Calculated properties

LaTiO3 (P3m1) / MACE-MPA-0 (machine-learned potential) / volume 13.6 Å³/atom [observed: LaTiO3 (Pm-3m): volume 12.05 Å³/atom (diffraction)]
Li2SeO4 (Cmcm), on the lattice of Li2SO4 / DFT-PBEsol / static dielectric constant 10.3
Li2AgAl3O6 (C2/m) / PW91 / formation energy -2.44 eV/atom
tungsten molybdenum chromium nitride W2Mo5CrN8 (Pm, no. 6), ε_[010] = -2%, uniaxial / DFT-PBEsol / lattice constant a 4.921 Å / lattice constant b 2.764 Å / lattice constant c 11.26 Å / density 10.97 g/cm³ / mean distance to the nearest neighbour 2.119 Å / shortest distance from Mo to its first shell of neighbours 2.099 Å
2H-BaMnO3 (P63/mmc, no. 194) / LDA+U / largest spin moment on one atom 2.969 μB [observed: ordered moment 1.31 μB (for Mn, 1.7 K, neutron powder diffraction)]
Ba3ZrTi2O9 (P4mm), at 10 GPa / vdW-DF2 / hole mass (harmonic mean over directions) 1.234 m_e
zirconium tantalum carbide ZrTaC2 (P4/mmm, no. 123), +1.6% (001) biaxial strain, out-of-plane dimension fixed / DFT (LDA) / calculated band gap 0.00 eV
Ga2NSb (P3m1, no. 156) / WC / mean Fermi velocity 5.095 10⁵ m/s
Cu2Ga2SSe3 (C2, no. 5) / DFT-PBEsol / electron effective mass 0.05 m_e
hafnium silicide HfSi (Cmmm, no. 65) / PET-MAD-S 1.6 (machine-learned potential) (remark: doubtful: it relaxed to a cell whose proportions differ from the given one's by over 8%) / volume 17.5 Å³/atom [observed: HfSi (Pnma): volume 16.97 Å³/atom (diffraction)]
HfWCSi (R3m, no. 160) / DFT-PBE (remark: doubtful: it includes the strain energy of another functional's geometry) / formation energy -0.31 eV/atom
nickel tin niobium oxide NiSnNb2O8 (C2/m, no. 12), biaxially strained by -1% in the (001) plane / DFT-PBE (remark: doubtful) / hole mass (harmonic mean over directions) 7.180 m_e
Ga2AlSbAs2 (I-4m2, no. 119) / PBEsol+D3(BJ) / electron effective mass 0.05 m_e
Mo6SbS8 (R-3, no. 148) / DFT (r2SCAN) (remark: doubtful) / density of states within about 0.4 eV of the Fermi level 0.350 states/eV per atom
Li2ScSbS4 (C2/m, no. 12) / hybrid DFT (HSE06) / calculated smallest direct gap 2.210 eV
CdZnSSe (P3m1, no. 156), at p = 1 GPa / HSE06@PBE / calculated band gap 1.57 eV [observed: Cd0.5Zn0.5S0.5Se0.5 (wurtzite, P63mc): band gap 2.43 eV (film, 300 K, optical transmission)]
indium gallium aluminum phosphide In3Ga2AlP6 (Cm, no. 8), +2.25% (001) biaxial strain, out-of-plane dimension fixed / DFT (LDA) / hole mass (harmonic mean over directions) 0.174 m_e / mean in-plane stress, positive in tension 3.659 GPa
rubidium iodide RbI (Pm-3m, no. 221), cell parameters taken from CsI / HSEsol / calculated band gap 3.94 eV [observed: unstrained RbI (rocksalt, Fm-3m): band gap 6.1 eV]
WMo3S6Se2 (Cm, no. 8), at p = 3 GPa / HSE06@PBE / calculated smallest direct gap 1.904 eV
ordered Mg0.75Zn0.25O (P4/mmm, no. 123) / PBE0 / calculated band gap 5.00 eV
ordered Ge0.75Si0.25 (P-4m2, no. 115) / GFN1-xTB (tight binding) / volume 23.7 Å³/atom
CdSnS3 (R32) / SevenNet-0 (machine-learned potential) / bulk modulus 67 GPa
1T-SnSSe, biaxially strained by +0.75% in the (0001) plane / PET-MAD-S 1.6+D3(BJ) (machine-learned potential) / lowest optical phonon at the zone centre (negative if imaginary) 141.0 cm⁻¹
Zn2PCl (P3m1, no. 156), biaxially strained by +2% in the (0001) plane / PBE+D3 / volume 22.9 Å³/atom
AgIn intermetallic (C2/m, no. 12), biaxially strained by +3% in the (001) plane / DFT (r2SCAN) / volume 21.8 Å³/atom
Hf2N2S (P63/mmc, no. 194), -4.5% (0001) biaxial strain, out-of-plane dimension fixed / DFT-PBEsol (remark: without LO-TO splitting) / highest zone-center phonon 733 cm-1
GeSiCSn (Pm), -1% biaxial strain in the (010) plane / DFT-PBEsol / density of states within about 0.2 eV of the Fermi level 0.317 states/eV per atom / energy relative to the unstrained cell 1.586 meV/atom / mean in-plane stress, positive in tension -1.349 GPa
ordered W0.5Mo0.5 (Cmmm, no. 65), ε_[001] = +1.6%, uniaxial / DFT-PBE / longest distance from Mo to its first shell of neighbours 2.772 Å / mean transverse strain -0.483 %
Ca2CdNiO6 (P4/mmm), on the lattice of Ca2CuNiO6 / DFT-PBEsol / magnetic moment 0.06 μB/atom
As2Se3, sheet / vdW-DF2 / electron affinity 4.07 eV
defect chalcopyrite ZnIn2Te4, biaxially strained by +0.5% in the (001) plane / DFT (LDA) / strain normal to the (001) plane -0.541 %
NbSiCSn (Cm, no. 8), cell parameters taken from GeSiCSn / DFT-PBEsol / mean distance to the nearest neighbour 2.198 Å / mean distance from the Nb site to its 4 nearest neighbours 2.789 Å